{"formula": "GaAlSb2", "sg": "P3m1", "case": "-1% biaxial strain in the (10-10) plane", "xc": "PET-OMAD-S (machine-learned potential)", "remark": "without LO-TO splitting", "maximum zone-center phonon frequency (no LO-TO splitting) [cm-1]": 331}
{"formula": "neodymium lanthanum aluminum silicide (NdLaAl2Si2)", "sg": "Imm2", "xc": "PET-OMat-S (machine-learned potential)", "remark": "without LO-TO splitting", "maximum zone-center phonon frequency (no LO-TO splitting) [cm-1]": 422}
{"formula": "intermetallic NaAg2", "sg": "Fd-3m", "xc": "MACE-MPA-0 (machine-learned potential)", "remark": "without LO-TO splitting", "maximum zone-center phonon frequency (no LO-TO splitting) [cm-1]": 180}
{"formula": "intermetallic Pd2NiSn", "sg": "Pmmn", "xc": "SevenNet-0 (machine-learned potential)", "remark": "without LO-TO splitting", "maximum zone-center phonon frequency (no LO-TO splitting) [cm-1]": 194}
{"formula": "intermetallic CuNiAl3", "sg": "P3m1", "xc": "SevenNet-0 (machine-learned potential)", "remark": "without LO-TO splitting", "maximum zone-center phonon frequency (no LO-TO splitting) [cm-1]": 326}
{"formula": "ordered In0.4Al0.6P", "sg": "Imm2", "xc": "GFN1-xTB (tight binding)", "remark": "without LO-TO splitting", "maximum zone-center phonon frequency (no LO-TO splitting) [cm-1]": 392}
{"formula": "zinc blende AlP", "xc": "DFT (LDA)", "remark": "without LO-TO splitting", "maximum zone-center phonon frequency (no LO-TO splitting) [cm-1]": 439, "expt.": "zone-centre TO phonon 54.6 meV (300 K)"}
{"formula": "tetragonal PbTiO3", "sg": "P4mm", "case": "-0.5% biaxial strain in the (001) plane", "xc": "DFT-PBE", "remark": "without LO-TO splitting", "maximum zone-center phonon frequency (no LO-TO splitting) [cm-1]": 750, "expt.": "unstrained PbTiO3 (tetragonal perovskite, P4mm): highest zone-centre phonon 626.8 cm⁻¹ (ceramic, 300 K, unpolarised Raman)"}
{"formula": "zirconium telluride (ZrTe2)", "sg": "P-3m1", "case": "+1% equibiaxial strain in (0001)", "xc": "DFT (LDA)", "remark": "without LO-TO splitting", "maximum zone-center phonon frequency (no LO-TO splitting) [cm-1]": 220}
{"formula": "iron cobalt boride (Fe3CoB4)", "sg": "Imm2", "xc": "MACE-MPA-0 (machine-learned potential)", "remark": "without LO-TO splitting", "maximum zone-center phonon frequency (no LO-TO splitting) [cm-1]": 772}
{"formula": "BaCuSF", "sg": "P4/nmm", "xc": "DFT-PBEsol", "remark": "without LO-TO splitting", "maximum zone-center phonon frequency (no LO-TO splitting) [cm-1]": 298}
{"formula": "L21 CrCo2Si", "xc": "DFT-PBE", "remark": "without LO-TO splitting", "maximum zone-center phonon frequency (no LO-TO splitting) [cm-1]": 306}
{"formula": "α-Mg3Sb2", "case": "at the lattice parameters of Mg3Bi2", "xc": "PET-OMAD-S (machine-learned potential)", "remark": "without LO-TO splitting", "maximum zone-center phonon frequency (no LO-TO splitting) [cm-1]": 227}
{"formula": "cubic SnRb2Br6", "case": "-0.5% equibiaxial strain in (110)", "xc": "DFT-PBE", "remark": "without LO-TO splitting", "maximum zone-center phonon frequency (no LO-TO splitting) [cm-1]": 200}
{"formula": "intermetallic WMo2", "sg": "P-3m1", "case": "+1% equibiaxial strain in (0001)", "xc": "EAM (force field)", "remark": "without LO-TO splitting", "maximum zone-center phonon frequency (no LO-TO splitting) [cm-1]": 247}
{"formula": "rock salt SnP", "xc": "PET-OMat-S (machine-learned potential)", "remark": "without LO-TO splitting", "maximum zone-center phonon frequency (no LO-TO splitting) [cm-1]": 96}
{"formula": "intermetallic MoVAl", "sg": "I4mm", "xc": "PET-OMat-S (machine-learned potential)", "remark": "without LO-TO splitting", "maximum zone-center phonon frequency (no LO-TO splitting) [cm-1]": 350}
{"formula": "intermetallic WRh", "sg": "P-6m2", "xc": "DFT (LDA)", "remark": "without LO-TO splitting", "maximum zone-center phonon frequency (no LO-TO splitting) [cm-1]": 188}
{"formula": "intermetallic AuCu5Sn6", "sg": "P-3m1", "xc": "SevenNet-l3i5 (machine-learned potential)", "remark": "without LO-TO splitting", "maximum zone-center phonon frequency (no LO-TO splitting) [cm-1]": 196}
{"formula": "copper sulfide (CuS)", "sg": "P42/mmc", "case": "pressurized to 10 GPa", "xc": "DFT (LDA)", "remark": "without LO-TO splitting", "maximum zone-center phonon frequency (no LO-TO splitting) [cm-1]": 407, "expt.": "CuS (P63/mmc): highest zone-centre phonon 475 cm⁻¹ (film, Raman spectroscopy)"}
{"formula": "NaCl-type ScP", "xc": "DFT (LDA)", "remark": "without LO-TO splitting", "maximum zone-center phonon frequency (no LO-TO splitting) [cm-1]": 331}
{"formula": "ordered PbSe0.5Te0.5", "sg": "R-3m", "case": "-1% equibiaxial strain in (0001)", "xc": "PET-MAD-S 1.6 (machine-learned potential)", "remark": "without LO-TO splitting", "maximum zone-center phonon frequency (no LO-TO splitting) [cm-1]": 120}
{"formula": "LuYSi2O7", "sg": "C2", "case": "pressurized to 1.5 GPa", "xc": "DFT-PBEsol", "remark": "without LO-TO splitting", "maximum zone-center phonon frequency (no LO-TO splitting) [cm-1]": 1079}
{"formula": "half-Heusler CoZrSb", "xc": "PET-OMat-S (machine-learned potential)", "remark": "without LO-TO splitting", "maximum zone-center phonon frequency (no LO-TO splitting) [cm-1]": 228}
{"formula": "AlTlPAs", "sg": "P3m1", "xc": "RPBE", "remark": "without LO-TO splitting", "maximum zone-center phonon frequency (no LO-TO splitting) [cm-1]": 343}
{"formula": "Sb2Te3", "case": "2D slab, +1.6% uniaxial strain along the shortest lattice vector, other dimensions fixed", "xc": "DFT-PBE", "remark": "without LO-TO splitting", "maximum zone-center phonon frequency (no LO-TO splitting) [cm-1]": 167}
{"formula": "α-NiS", "sg": "P63/mmc", "case": "+2.4% biaxial strain in the (0001) plane", "xc": "DFT (LDA)", "remark": "without LO-TO splitting", "maximum zone-center phonon frequency (no LO-TO splitting) [cm-1]": 300, "expt.": "unstrained NiS (R3m): highest zone-centre phonon 370 cm⁻¹ (Raman)"}
{"formula": "lithium zinc tantalum oxide (Li2ZnTaO4)", "sg": "P-6m2", "xc": "PET-OMat-S (machine-learned potential)", "remark": "without LO-TO splitting", "maximum zone-center phonon frequency (no LO-TO splitting) [cm-1]": 777}
{"formula": "Tl3ClBr2", "sg": "P-6m2", "case": "+2.4% equibiaxial strain in (0001)", "xc": "DFT-PBE", "remark": "without LO-TO splitting", "maximum zone-center phonon frequency (no LO-TO splitting) [cm-1]": 125}
{"formula": "hafnium zirconium sulfide (Hf2ZrS6)", "sg": "C2/m", "xc": "r2SCAN+D3(BJ)-ATM", "remark": "without LO-TO splitting", "maximum zone-center phonon frequency (no LO-TO splitting) [cm-1]": 338}
{"formula": "ordered InGa0.5Al0.5O3", "sg": "Cm", "xc": "MACE-MPA-0 (machine-learned potential)", "remark": "without LO-TO splitting", "maximum zone-center phonon frequency (no LO-TO splitting) [cm-1]": 676}
{"formula": "tantalum vanadium carbide (Ta5VC6)", "sg": "C2/m", "xc": "PET-OMat-S (machine-learned potential)", "remark": "without LO-TO splitting", "maximum zone-center phonon frequency (no LO-TO splitting) [cm-1]": 695}